DFT results

HgSb4 (P21/c, monoclinic)
functional: PET-OMAD-S (machine-learned potential)
formation energy: 0.09 eV/atom

ScFeRh (Imma, orthorhombic)
functional: MS2
net magnetization: 0.78 μ_B/atom

ordered Hf0.5Zr0.5Se2 (P-3m1, trigonal), at a (0001) biaxial strain of +1.5%
functional: HSEsol
theoretical widest DOS gap near the Fermi level E_F: 0.865 eV
theoretical HOMO-LUMO gap: 0.865 eV

Sn2CGe (P3m1, trigonal), (11-20) slab, 5.9 Å slab
functional: PET-MAD-S 1.6 (machine-learned potential)
surface energy γ: 0.53 J m-2

TiSi (Cmmm, orthorhombic), (100) slab, 12.7 Å slab
functional: DFT (PBE)
remark: doubtful
N(E) within ~0.2 eV of E_F: 0.592 states/eV per atom

ordered SnS0.5Se1.5 (P21/m, monoclinic), sheet, 2-layer
functional: DFT (r2SCAN)
valence band maximum below the vacuum level: 6.30 eV

CsGeBr2Cl (Cm, monoclinic), (010) slab, 12.0 Å slab
functional: DFT (r2SCAN)
electron affinity χ: 2.98 eV

GaAl5As6 (C2/m, monoclinic)
functional: DFT (PBE)
V/N: 18.8 Å³ per atom

TaNb3Ru4, (010) film, about 12 Å thick (on the ordered crystal's own axes)
functional: DFT (r2SCAN)
N(E) within ~0.2 eV of E_F: 0.809 states/eV per atom

PdNiSi2 (P21), (100) surface, 4.5 Å film
functional: PET-OMat-S (machine-learned potential)
surface energy γ: 0.68 J m-2

BN (P-6m2)
functional: DFT-LDA
V/N: 8.7 Å³ per atom
observed: BN (F-43m): volume 5.91 Å³/atom (diffraction)

MgO, (001) slab, 4.2 Å slab
functional: DFT (r2SCAN)
electron affinity χ: 1.60 eV
observed: MgO (Fm-3m): electron affinity 1 eV

MoSeS (C2/m, monoclinic)
functional: DFT-LDA
theoretical widest DOS gap near the Fermi level E_F: 0.729 eV
theoretical HOMO-LUMO gap: 0.729 eV
observed: MoSeS (Janus 1H monolayer, P3m1): optical gap 1.75 eV (monolayer, 77 K, photoluminescence)

In3Ga2AlN6 (Cm), C substituting for N (site 6 of 6), 5.56% C
functional: DFT (PBEsol)
total magnetic moment per cell: 0.999 μB
maximum site-projected spin moment: 0.240 μB

ordered In0.8Ga0.2Sb (Imm2, orthorhombic), (100) slab, 6.8 Å slab
functional: PW91
valence band maximum below the vacuum level: 4.50 eV

Ni2HgSi (P4/mmm, tetragonal), (110) slab, 16.1 Å slab
functional: DFT (PBE)
surface energy γ: 0.89 J m-2

SnGeSi22 (P1, triclinic)
functional: GFN1-xTB (tight binding)
theoretical E_g: 0.46 eV

HfAl (P-6m2, hexagonal)
functional: PET-OMat-S (machine-learned potential)
formation energy: -0.21 eV/atom
observed: HfAl (Cmcm): formation enthalpy -79.79 kJ/mol (direct synthesis calorimetry)

B2PN (Cm, monoclinic)
functional: GFN1-xTB (tight binding)
V/N: 8.7 Å³ per atom

InGa2P3 (P63mc, hexagonal), (10-10) slab, 10.2 Å slab
functional: DFT (r2SCAN)
valence band maximum below the vacuum level: 5.26 eV

In3As2P (Cm, monoclinic)
functional: r2SCAN+D3(BJ)
theoretical E_g: 0.15 eV
observed: In3As2P (alloy, F-43m): band gap 0.7 eV (0 K, transmission edge and photoluminescence)

InGaAlAs3 (P3m1, trigonal), (11-20) slab, 8.2 Å slab
functional: HSEsol
theoretical E_g: 1.68 eV

ordered Ta0.5Nb0.5P (Pc, monoclinic), Si replacing P (site 2 of 2), doped with 6.25% silicon
functional: DFT (PBEsol)
a-axis length: 4.706 Å
length of lattice vector b: 4.709 Å
cell length c: 6.092 Å
avg. dopant–NN distance (6 neighbors): 2.556 Å
ΔV_atom/V_atom: 0.312 %

Ba2SnO4 (Pbam, orthorhombic), In replacing Sn, substituted fraction x = 1/4
functional: optB88-vdW
remark: doubtful: it includes the strain energy of another functional's geometry
energy of substitution: 1.62 eV

NbS2, neutral Nb vacancy in a sheet, 36-site supercell, μ_Nb at the Nb-rich limit
functional: PET-MAD-S 1.6 (machine-learned potential)
formation energy: 4.26 eV

Y2PtZn (P4/mmm)
functional: DFT (PBE)
a-axis length: 3.554 Å
cell length c: 7.008 Å

WSSe (R3m, rhombohedral), sheet, 1 ML
functional: PBE+D3(BJ)
cleavage energy E_cl: 0.59 J m-2

orthorhombic CuTe, neutral Te vacancy, periodic cell with 32 atoms
functional: DFT-LDA
N(E) within ~0.4 eV of E_F: 0.433 states/eV per atom

K2Sb4S7 (C2/c, monoclinic), neutral Sb-on-K antisite, 26 atoms per supercell, pure elements as reference
functional: r2SCAN+D4
remark: doubtful: it includes the strain energy of another functional's geometry
formation energy: 3.40 eV

Hf3S5Te (Cm, monoclinic)
functional: DFT-LDA
remark: doubtful
N(E) within ~0.2 eV of E_F: 0.118 states/eV per atom

WZ AlAs, (11-20) slab, 12.0 Å slab
functional: hybrid DFT (HSE06)
valence band maximum below the vacuum level: 5.86 eV
observed: AlAs (F-43m): ionisation energy 6 eV

In2GaNAs2 (Imm2, orthorhombic)
functional: DFT (PBEsol)
V/N: 21.4 Å³ per atom